Computed values

Q: What does DFT (r2SCAN) give for yttrium oxyselenide (P-3m1, trigonal)?
A: The calculated smallest direct gap is 2.92 eV.

Task: estimate the HSE06+D3 result for InZnPS (R3m, rhombohedral).
Answer: calculated smallest direct gap 1.77 eV, theoretical density 4.54 g/cm^3 and decomposition energy (negative if stable) 68 meV per atom

Q: What does DFT (r2SCAN) give for AlLa3Te6 (Cmc2_1, orthorhombic)?
A: The calculated smallest direct gap is 1.63 eV.

Task: estimate the hybrid DFT (HSE06) result for SrTi(PO4)2 (C2/c).
Answer: calculated smallest direct gap 4.64 eV, calculated band gap including spin-orbit coupling 4.61 eV, theoretical density 3.43 g/cm^3 and decomposition energy (negative if stable) -9 meV per atom
Measurements on it find a density of 3.492 g/cm³ (single crystal, 298 K, X-ray density, single-crystal X-ray diffraction). Measurements on SrTi(PO4)2 (phase not stated) find an optical gap of 3.6 eV (UV absorption edge, UV-Vis absorption).

Task: estimate the hybrid DFT (HSE06) result for SnGa2CaAs4 (I-42m, tetragonal).
Answer: calculated smallest direct gap 0.91 eV

Q: What does hybrid DFT (HSE06) give for MgGeAs2 (I-42d)?
A: The calculated smallest direct gap is 1.51 eV.

Q: What does r2SCAN+rVV10 give for Pd3K2S4 (Fddd, orthorhombic)?
A: The calculated smallest direct gap is 1.44 eV.

Q: What does B3LYP give for GaMg2CuS4 (Pmn2_1, orthorhombic)?
A: The calculated smallest direct gap is 3.25 eV, the calculated band gap including spin-orbit coupling is 3.23 eV, the theoretical density is 2.98 g/cm^3 and the decomposition energy (negative if stable) is 13 meV per atom.

Q: What does hybrid DFT (HSE06) give for SnGa3Cu3Se8 (P-4, tetragonal)?
A: The calculated smallest direct gap is 1.22 eV.

Task: estimate the hybrid DFT (HSE06) result for AgZnGaTe3 (I-42d).
Answer: calculated smallest direct gap 1.33 eV and calculated band gap including spin-orbit coupling 1.07 eV

Task: estimate the hybrid DFT (HSE06) result for beta-indium(II) selenide (P6_3/mmc, hexagonal).
Answer: calculated smallest direct gap 1.11 eV
When it is measured, the band gap is 1.34 eV (12 K, photoluminescence).

Task: estimate the hybrid DFT (HSE06) result for strontium dioxide (I4/mmm, tetragonal).
Answer: calculated smallest direct gap 4.67 eV and calculated band gap including spin-orbit coupling 4.65 eV